DFT results

## CoSe2 [C2/m], under an applied pressure of 3 GPa
r²SCAN+rVV10 results
computed band gap: 0.00 eV
lab value: CoSe2 (Pa-3) at ambient pressure: band gap 0 eV (a metal, no gap)

## InB2Al2P5 [C2221]
SevenNet-0 (machine-learned potential) results
bulk modulus: 100 GPa

## VMo2S4Te2 [P3m1]
HLE17 results
density of states within about 0.2 eV of the Fermi level: 0.248 states/eV per atom
spin polarisation near the Fermi level: 32.73 %
largest spin moment on one atom: 1.618 μB

## Se2S [P1]
rev-vdW-DF2 results
volume: 28.9 Å³ per atom

## Co2SSe [I-42d]
AM05 results
remark: without LO-TO splitting
top optical phonon: 472 cm⁻¹

## Ag4C4N4Te3S [Pm], +4.5% biaxial strain in the (001) plane
r²SCAN results
onset of strong absorption (10 per μm): 3.022 eV
reflectance at 589 nm: 15.47 %
refractive index at 589 nm: 2.297
refractive index at 193 nm: 1.697
extinction coefficient at 193 nm: 0.971

## HfSbTe4 [C2]
DFT-LDA results
remark: doubtful: it includes the strain energy of another functional's geometry
energy relative to the C2/m order with 67% unlike pairs: 12.05 meV/atom

## SiGe [P4322]
GGA-PBEsol results
energy of formation: 0.02 eV per atom

## CoAuCu3In [P3m1]
r²SCAN results
energy of formation: 0.07 eV per atom

## NbCoCu4 [F-43m], +1.5% biaxial strain in the (001) plane
r²SCAN results
volume: 12.5 Å³ per atom

## LiAgGe2 [P-6m2]
HSE results
computed band gap: 0.00 eV

## alpha-In2Te3
r²SCAN+D3(BJ) results
volume: 36.0 Å³ per atom
lab value: volume 35.18 Å³/atom (diffraction)